Simulation summary

w-ZnO:Be with Be at 25% of cation sites ((0001) growth plane, +2% biaxial strain, disorder represented by a single quasi-random Zn36Be12O48 supercell) was studied in GGA-PBEsol (remark: not checked against measurements), where its cell length a equals 3.154 Å and its unit-cell edge c equals 4.901 Å. When Co3ZrB2 (P6/mmm) is measured, a = 4.863, c = 3.043 Å (diffraction). Co3ZrB2 in P6/mmm was studied in r²SCAN (remark: the lattice has imaginary phonons at 295 K in one or more functionals), where its cell length a equals 4.8281 Å and its unit-cell edge length c equals 3.0142 Å. Within r2SCAN+rVV10, wurtzite ZnO with Mg on 50% of the cation sites, with the dopants confined to every second basal plane (stress-free, Zn24Mg24O48 cell) (remark: not checked against measurements) is found to have a cell length a of 3.254 Å and a unit-cell edge c of 5.109 Å. w-Al0.75Sc0.25N:Gd with Gd at 2.08% of cation sites (relaxed lattice parameters and positions (zero stress), one Al35Sc12GdN48 SQS, no configurational averaging) was studied in DFT-LDA (remark: not checked against measurements), where its cell length a equals 3.215 Å and its unit-cell edge c equals 4.963 Å. Within r²SCAN, Co2ScSi2 in I4/mmm is found to have a cell length a of 3.7463 Å and a unit-cell edge length c of 9.5402 Å. Experimentally, Ga2O3 (C2/m) has a = 4.982, c = 13.433 Å (298 K, on the paper's own axes). Within HSE06 (as a correction to r2SCAN forces), monoclinic gallium oxide is found to have a cell length a of 12.285 Å, a b-axis lattice constant of 3.042 Å, a unit-cell edge length c of 5.807 Å and an angle between the a and c lattice vectors of 103.736 degrees. Within GGA-PBEsol, w-ZnS:Ca with Ca at 16.7% of cation sites (relaxed lattice parameters and positions (zero stress), one Zn40Ca8S48 SQS, no configurational averaging) (remark: not checked against measurements) is found to have a cell length a of 3.903 Å and a unit-cell edge c of 6.259 Å. the polar Pca2₁ phase of Hf0.5Zr0.5O2 with 6.25 cat.% Y and compensating vacancies on 1.56% of O sites ((111) growth plane, -3% biaxial strain, disorder represented by a single quasi-random Hf15Zr15Y2O63 supercell) was studied in r2SCAN+rVV10 (remark: not checked against measurements), where its cell length a equals 5.187 Å, its unit-cell parameter b equals 5.010 Å and its unit-cell edge c equals 5.060 Å.